Computed values

orthorhombic ScIn₂AlN₄ in Cmmm, #65 (uniaxially strained by -2% along [001]) was studied in DD-RSH-CAM, where its theoretical smallest direct gap equals 2.283 eV. Within HSE06 hybrid DFT, monoclinic CaSnI₄ in C2/m, #12 is found to have a theoretical smallest direct gap of 2.926 eV. Within DFT-LDA, tetrarooseveltite (BiAsO₄) ((110) in-plane biaxial strain of -1.5%) is found to have a theoretical smallest direct gap of 2.722 eV. Within HSE06 hybrid DFT, TiSi2C3 in P3m1 (at 5 GPa) is found to have a theoretical smallest direct gap of 2.020 eV. BaMg5P4 in P-3m1 was studied in r2SCAN meta-GGA, where its theoretical smallest direct gap equals 1.867 eV. CdPbF6 in R-3 was studied in DFT (PBEsol), where its theoretical smallest direct gap equals 2.348 eV. Within HSE06 hybrid DFT, triclinic CsVOBrCl₃ in P1, #1 ((100) in-plane biaxial strain of -1%) is found to have a theoretical smallest direct gap of 2.154 eV. Within B3PW91, orthorhombic CaCO₃ in Imm2, #44 is found to have a theoretical smallest direct gap of 7.304 eV. Within r2SCAN+D3(BJ)-ATM, orthorhombic LaLu₃S₄F₄ in Imm2, #44 is found to have a theoretical smallest direct gap of 2.636 eV. alpha-PbO2-type SiO₂ was studied in GW (G0W0@PBE), where its theoretical smallest direct gap equals 8.279 eV. When SiO2 (P42/mnm) is measured, the optical gap is 8.75 eV (single crystal, 290 K, optical absorption threshold). trigonal Mg₂STe in P3m1, #156 (uniaxially strained by -3% along [0001]) was studied in vdW-DF3-opt2, where its theoretical smallest direct gap equals 1.589 eV. Within GW (G0W0@r2SCAN), rhombohedral Cd₂Pb₂S₃Te in R3m, #160 is found to have a theoretical smallest direct gap of 1.644 eV. Pb4CdSTe4 in R3m was studied in HSE12s+SOC, where its theoretical smallest direct gap equals 0.319 eV and its hole mass (harmonic mean over directions) equals 0.101 m_e. Within DSH, trigonal Li₂GaO₂F in P-3m1, #164 is found to have a theoretical smallest direct gap of 8.453 eV. Within HSE06 hybrid DFT, monoclinic Cu₂Sc₂STe₃ in C2, #5 is found to have a theoretical smallest direct gap of 1.090 eV. monoclinic BaSF₆ in C2, #5 was studied in HISS+SOC, where its theoretical smallest direct gap equals 7.060 eV. Within HSE06 hybrid DFT, SrCu2Te2 in I4/mmm (+1.2% uniaxial strain along [100]) is found to have a theoretical smallest direct gap of 1.224 eV, an energy relative to the unstrained cell of 0.957 meV/atom and a uniaxial stress, positive in tension of 1.026 GPa. monoclinic Li₃AlGa₂O₆ in C2/m, #12 was studied in CAM-B3LYP, where its theoretical smallest direct gap equals 10.14 eV. RbHgScF6 in P312 was studied in SOGGA, where its theoretical smallest direct gap equals 3.369 eV. orthorhombic Ca₂ThS₄ in Cmmm, #65 was studied in WC, where its theoretical smallest direct gap equals 2.506 eV. Within WC, trigonal SrAg₂S₂ in P-3m1, #164 is found to have a theoretical smallest direct gap of 0.658 eV. Within B1WC, cubic Mg₃HgTe₄ in P-43m, #215 is found to have a theoretical smallest direct gap of 2.034 eV. monoclinic K₂ScSbTe₃S in Pm, #6 (uniaxially strained by -1.2% along [001]) was studied in HSE06 hybrid DFT, where its theoretical smallest direct gap equals 2.015 eV. Within r2SCANh, orthorhombic RbO₂Cl in Cmcm, #63 is found to have a theoretical smallest direct gap of 4.393 eV.